LiY2AuO2Te2 in P-4m2, +2.4% uniaxial strain along [100]
functional: DFT-r2SCAN
remark: without LO-TO splitting
highest Γ-point phonon frequency: 467 cm⁻¹

CsScS2 in P6_3/mmc, at 3 GPa
functional: r2SCAN+D3(BJ)-ATM
ε(0): 12.4

hexagonal cadmium(II) telluride, +2% biaxial strain in the (11-20) plane
functional: Stillinger-Weber (force field)
mean atomic volume: 35.3 Å3/atom
observed: unstrained CdTe (F-43m): volume 34.01 Å³/atom (diffraction)

Ba2AuAgAs2 in Amm2
functional: PET-MAD-S 1.6 (machine-learned potential)
maximum zone-centre vibrational frequency of the computational cell: 171.7 cm⁻¹

zinc-blende beryllium telluride, +1.2% biaxial strain in the (110) plane
functional: vdW-DF3-opt1
strain energy Es: 2.420 meV atom⁻¹
average in-plane stress (σxx + σyy)/2 (tensile > 0): 1.585 GPa

TiSTe in P-6m2, at 4.5 GPa
functional: DFT (LDA)
theoretical energy band gap: 0.00 eV

NaAgTe in Cmme
functional: PET-MAD-S 1.6+D3(BJ) (machine-learned potential)
bulk modulus B: 19 GPa

Ba2ZrGeO6 in Fm-3m
functional: DFT (LDA)
ΔEf: -3.22 eV per atom

CuSnBi in F-43m, at 3 GPa
functional: DFT-r2SCAN
lattice parameter a: 6.539 Å
density: 9.296 g/cm3
average nearest-neighbor distance: 2.831 Å
shortest Cu–X distance (X in the first shell): 2.831 Å
maximum first-shell Cu–neighbour separation r_max: 2.831 Å
volume change: -3.936 %

LaInOSe2 in Aem2
functional: DFT-r2SCAN
ΔEf: -2.07 eV per atom

Mg2Cd3S5 in R-3m
functional: DFT-PBEsol
mean atomic volume: 18.8 Å3/atom

B2Al2NAs3 in C2
functional: AFQMC
crystal binding energy relative to isolated atoms: 4.393 eV per atom